Calculated properties

MgZn3O4 (Cc), -3% biaxial strain in the (001) plane, other dimensions held by PBEsol -> electron effective mass 0.22 m_e
trigonal GaAl3N4 (P3m1), +1.6% strain along [0001], no Poisson relaxation by PBEsol -> energy relative to the unstrained cell 2.789 meV/atom, uniaxial stress, positive in tension 5.788 GPa
orthorhombic Ni2LiAg3H4 (Amm2) by PBEsol -> volume 9.7 Å³/atom
Sn3CdO4 (Amm2) by PBE+D3(BJ) -> density 6.428 g/cm³, mean distance to the nearest neighbour 2.192 Å, lattice constant a 3.963 Å, lattice constant b 7.503 Å, lattice constant c 9.254 Å, mean distance from the Cd site to its 4 nearest neighbours 2.280 Å
monoclinic HfSnSiGeO8 (Cm) by MACE-MPA-0 (machine-learned potential) -> volume 12.0 Å³/atom
monoclinic PbGeBr4 (C2/m), at the lattice parameters of PbGeCl4 by WC (remark: doubtful) -> hole mass (harmonic mean over directions) 0.742 m_e
Au by SCAN -> volume 17.1 Å³/atom [lab value: volume = 16.88 Å³/atom (293 K, diffraction)]
tetragonal Sc2GaN3 (I4/mmm) by HSE06 -> theoretical smallest direct gap 1.554 eV
orthorhombic IrPtO4 (Cmmm), +2% strain along [100], no Poisson relaxation by PBE -> density of states within about 0.2 eV of the Fermi level 0.743 states/eV per atom, energy relative to the unstrained cell 5.392 meV/atom, uniaxial stress, positive in tension 7.765 GPa
ZrWMo2N4 (P2/m), +2% biaxial strain in the (010) plane by PBEsol -> density of states within about 0.2 eV of the Fermi level 0.469 states/eV per atom, energy relative to the unstrained cell 17.46 meV/atom, mean in-plane stress, positive in tension 13.35 GPa
B2 CoAl (Pm-3m) by PBEsol -> density of states within about 0.2 eV of the Fermi level 0.400 states/eV per atom, mean Fermi velocity 2.929 10⁵ m/s, shear modulus (Hill average) 119.8 GPa, Young's modulus (Hill average) 298.5 GPa, elastic constant C11 304.5 GPa, elastic constant C12 141.1 GPa [lab value: Young's modulus = 300 GPa]
orthorhombic La3NbO7 (Cmcm), +2.4% uniaxial strain parallel to [100] by r²SCAN -> volume 15.0 Å³/atom [lab value: unstrained La3NbO7 (Cmcm): volume = 15.01 Å³/atom (diffraction)]
Ba4Co2O7 (Cmce) by PBE+U -> magnetic moment 0.00 μB/atom
SbTaC2, sheet by LDA+U (remark: doubtful) -> ionization potential 6.38 eV
cubic AuNi3 (Pm-3m) by MACE-MPA-0 (machine-learned potential) -> shear modulus (Hill average) 75.77 GPa, Young's modulus (Hill average) 198.4 GPa, elastic constant C11 234.2 GPa, elastic constant C12 142.8 GPa, elastic constant C44 106.3 GPa, Poisson's ratio (Hill average) 0.309
orthorhombic ZrTi3Si8 (Amm2) by optB86b-vdW -> theoretical band gap 0.00 eV